Experiment gives unstrained Sr2NiMoO6 (I4/m) an ordered moment of 1.92 μB (for Ni, 2 K, neutron powder diffraction). Within r2SCAN, double perovskite strontium nickel molybdate [I4/m] (+3% uniaxial strain along [100]) is found to have a maximum local spin moment of 1.675 μB. Within PBE, tetragonal Hf2TiVO8 [P-42m] is found to have a maximum local spin moment of 0.947 μB. double perovskite Sr2CoReO6 was studied in r2SCAN, where its maximum local spin moment equals 2.520 μB. Within WC, fluorite-type chromium dioxide is found to have a maximum local spin moment of 1.984 μB. Within PBE+D3(BJ), trigonal Mo2ReS6 [P3m1] (at 1 GPa) (remark: doubtful) is found to have a maximum local spin moment of 0.000 μB. Within PBE, Mo4CrNiP6 [C2/m] is found to have a maximum local spin moment of 0.000 μB. Within PBE+U, orthorhombic Eu2MgTi3O9 [Fmm2] is found to have a maximum local spin moment of 6.630 μB. Within HSE06, orthorhombic Ca2Cr2O5 [Pbam] (-2% biaxial strain in the (001) plane) (remark: not the ground state) is found to have a maximum local spin moment of 2.829 μB. Within r2SCAN, monoclinic Na2CoF4 [P2_1/c] is found to have a maximum local spin moment of 2.730 μB. cubic Sr2MnFeO6 [Fm-3m] (at 2.5 GPa) was studied in PBEsol, where its maximum local spin moment equals 2.911 μB. In the lab, unstrained NiPS3 (monoclinic layered honeycomb, C2/m) shows an ordered moment of 1.05 μB (for Ni, quoted from earlier experiment). monoclinic nickel phosphorus trisulfide (NiPS3) [C2/m] (+0.75% biaxial strain in the (001) plane) was studied in r2SCAN+rVV10, where its maximum local spin moment equals 1.418 μB. orthorhombic HfNbTi2O8 [Cmm2] (+1.5% shear strain between [100] and [001]) was studied in HSE06, where its maximum local spin moment equals 0.542 μB. Within HSE06, a freestanding sheet of chromium(III) oxychloride (CrOCl) is found to have a maximum local spin moment of 2.916 μB. Measurements on Cr2O3 (corundum, R-3c) at ambient pressure find an ordered moment of 2.76 μB (for Cr). α-chromia (at 10 GPa) was studied in PBE, where its maximum local spin moment equals 2.565 μB. Within PBEsol, monoclinic Mn3CuF8 [P2/m] is found to have a maximum local spin moment of 4.098 μB. As measured, BiNiO3 (P-1) has an ordered moment of 1.76 μB (for Ni, 5 K, neutron powder diffraction). Within LDA, rhombohedral bismuth nickelate (BiNiO3) [R3c] (spins ferromagnetic) (remark: doubtful) is found to have a maximum local spin moment of 0.229 μB. orthorhombic TiRu2NbO8 [Cmmm] was studied in HSEsol (remark: doubtful: differences from other cells or methods may come from unequal k-meshes, smearings or other settings), where its maximum local spin moment equals 0.944 μB. LaGdV2O6 [P4/mmm] was studied in HSE03 (remark: not the ground state), where its maximum local spin moment equals 7.016 μB. When KMnF3 (Pm-3m) is measured, the ordered moment is 5 μB (perovskite, for Mn). cubic perovskite potassium manganese fluoride was studied in PBE (remark: not the ground state), where its maximum local spin moment equals 4.323 μB. tetragonal Sr2RuSnO6 [I4/m] (at 2.5 GPa) was studied in r2SCAN+rVV10, where its maximum local spin moment equals 1.509 μB. Measurements on PdCrO2 (R-3m) find an ordered moment of 2.2 μB (for Cr, at 2 K, by neutron diffraction, on a single crystal). Within LDA, monoclinic PdCrO2 [C2/m] is found to have a maximum local spin moment of 2.467 μB. rhombohedral SbFeO3 [R3c] was studied in PBE, where its maximum local spin moment equals 3.490 μB. In the lab, NiCl2 (R-3m) shows an ordered moment of 2.11 μB (CdCl2 type, for Ni). CdCl2-type nickel chloride [R-3m] was studied in PBEsol, where its maximum local spin moment equals 1.453 μB. Within PBE+U, orthorhombic Sr4Sc2Co2O9 [Fmmm] is found to have a maximum local spin moment of 2.520 μB.